Cs3Sb2Br9 (P-3m1, trigonal), geometry optimized at the r²SCAN+rVV10 level by r²SCAN with spin-orbit coupling => calculated band gap 1.9 eV; vs experimental value: optical gap = 2.66 eV (powder, exciton absorption peak)
antigorite m = 17 (Mg48Si34O85(OH)62) by PBE0 => calculated band gap 7.0 eV
hexagonal La2O3 (P-3m1) by r²SCANh => calculated band gap 5.0 eV; vs experimental value: band gap = 6.0 eV
NaCl-type SrTe, geometry optimized at the r²SCAN+rVV10 level by G0W0@r²SCAN, plus r²SCAN's shift by spin-orbit coupling => calculated band gap 3.0 eV; vs experimental value: smallest direct gap = 3.6 eV (optical spectroscopy)